{"compound": "GeF4", "space_group": "Cmce", "method": "r2SCAN meta-GGA", "enthalpy of formation [eV/atom]": -2.53}
{"compound": "BaPb2As2", "space_group": "R-3m", "method": "rev-vdW-DF2", "enthalpy of formation [eV/atom]": -0.58}
{"compound": "OsPt2Sb2As2Te2", "space_group": "Pbca", "method": "r2SCAN+rVV10", "enthalpy of formation [eV/atom]": -0.38}
{"compound": "BaTaO2N", "space_group": "Cmc21", "method": "r2SCAN+rVV10", "enthalpy of formation [eV/atom]": -2.66}
{"compound": "Cr2MnGeC6Te2", "space_group": "P3m1", "method": "r2SCAN meta-GGA", "enthalpy of formation [eV/atom]": -0.10}
{"compound": "Mg2CuZn3", "space_group": "P4332", "method": "r2SCAN meta-GGA", "enthalpy of formation [eV/atom]": -0.20}
{"compound": "BaLaAlTiO6", "space_group": "P4/nmm", "method": "r2SCAN meta-GGA", "enthalpy of formation [eV/atom]": -3.51}
{"compound": "Ag6CrCl8", "space_group": "I4/mmm", "method": "r2SCAN meta-GGA", "enthalpy of formation [eV/atom]": -0.78}
{"compound": "Be15PtSe16", "space_group": "C2/m", "method": "r2SCANh", "enthalpy of formation [eV/atom]": -0.45}
{"compound": "KBa2BiI2", "space_group": "P4/mmm", "method": "r2SCAN+rVV10", "enthalpy of formation [eV/atom]": -1.52}
{"compound": "Be15Sc2Ge15N32", "space_group": "P1", "method": "r2SCANh", "enthalpy of formation [eV/atom]": -0.80}
{"compound": "RbBO2", "space_group": "R-3c", "method": "r2SCAN meta-GGA", "enthalpy of formation [eV/atom]": -2.44, "measured": "formation enthalpy -971 kJ/mol (298 K)"}
{"compound": "TaV2C2", "space_group": "R-3m", "method": "r2SCAN meta-GGA", "enthalpy of formation [eV/atom]": -0.59}
{"compound": "Cs2Bi6O3S6Cl2", "space_group": "C2/m", "method": "r2SCAN meta-GGA", "enthalpy of formation [eV/atom]": -1.02}
{"compound": "O3-NiO2", "method": "r2SCAN+U+rVV10", "enthalpy of formation [eV/atom]": -0.67}
{"compound": "Li2TaGa", "space_group": "P4mm", "method": "r2SCAN meta-GGA", "enthalpy of formation [eV/atom]": 0.01}
{"compound": "ZrIrSb", "space_group": "F-43m", "method": "r2SCAN meta-GGA", "enthalpy of formation [eV/atom]": -1.11}
{"compound": "Sr4CaMgAl4N8", "space_group": "C2", "method": "r2SCAN meta-GGA", "enthalpy of formation [eV/atom]": -1.20}
{"compound": "Li3AgMgBeAl4Se2S8", "space_group": "P1", "method": "r2SCANh", "enthalpy of formation [eV/atom]": -1.32}
{"compound": "MnRu2Ga3", "space_group": "P4/nmm", "method": "r2SCAN meta-GGA", "enthalpy of formation [eV/atom]": -0.33}
{"compound": "Ni3CoTe8", "space_group": "C2/m", "method": "r2SCAN meta-GGA", "enthalpy of formation [eV/atom]": -0.22}
{"compound": "HfPd", "space_group": "Pnma", "method": "r2SCAN meta-GGA", "enthalpy of formation [eV/atom]": -0.67, "measured": "HfPd (Cmcm): formation enthalpy -134.8 kJ/mol (high-temperature mixing calorimetry at 1400 K)"}
{"compound": "Y2Nb3N", "space_group": "P4/nmm", "method": "r2SCAN meta-GGA", "enthalpy of formation [eV/atom]": -0.57}
{"compound": "Hf3InB4", "space_group": "P-6m2", "method": "r2SCAN meta-GGA", "enthalpy of formation [eV/atom]": -0.89}